Calculated properties

## trigonal Hf3Mo3C2N4 (#164)
r²SCAN+D3(BJ)-ATM results
volume per atom: 11.3 Å3/atom

## Na2LiScF6 (Fm-3m)
PET-MAD-S 1.6 (machine-learned potential) results
volume per atom: 12.3 Å3/atom

## B1 InN
PBE results
volume per atom: 13.2 Å3/atom
measured: InN (P63mc): volume 15.39 Å³/atom (diffraction)

## B1 SrTe
PBE results
volume per atom: 38.0 Å3/atom